| formula | space group | case | method | volume [Å³ per atom] | experiment |
|---|---|---|---|---|---|
| K2AcBiSe4 | P2/m, #10 | - | HSE06 | 32.7 | - |
| Se2S | P1 | -1.2% biaxial strain in the (001) plane | r2SCAN+rVV10 | 28.9 | - |
| LiAgNaTaTe4 | P222, #16 | - | PBEsol | 38.7 | - |
| Lu5CSe4 | I4/m | - | r2SCAN+SOC | 20.8 | - |
| Ge6Si5C3 | Cm, #8 | at 6 GPa | PET-OMAD-S (machine-learned potential) | 15.7 | - |
| Co8Fe4AlSi3 | Pm-3m, #221 | +3% biaxial strain in the (001) plane | PBEsol | 11.1 | - |
| Na2H16SO12 | P-1, #2 | +0.75% biaxial strain in the (001) plane | HSE06+D3 | 8.5 | unstrained Na2H16SO12 (P-1): volume = 8.45 Å³/atom (293 K, diffraction) |
| ordered Mg0.2Zn0.8S0.2Se0.8 | I-4m2, #119 | - | r2SCAN | 22.7 | - |
| TiSe2 (titanium(IV) selenide) | Pnma, #62 | - | r2SCAN+rVV10 | 22.3 | TiSe2 (P-3m1): volume = 21.80 Å³/atom (diffraction) |
| C29H23OP | Cc, #9 | - | rVV10 | 10.0 | volume = 10.57 Å³/atom (273 K, diffraction) |
| OII-hafnium(IV) oxide | - | +2% uniaxial strain along [010] | PBEsol | 9.8 | unstrained HfO2 (P21/c): volume = 11.53 Å³/atom (diffraction) |
| Mg2AgF5 | Cmcm, #63 | - | r2SCAN+D4 | 12.2 | - |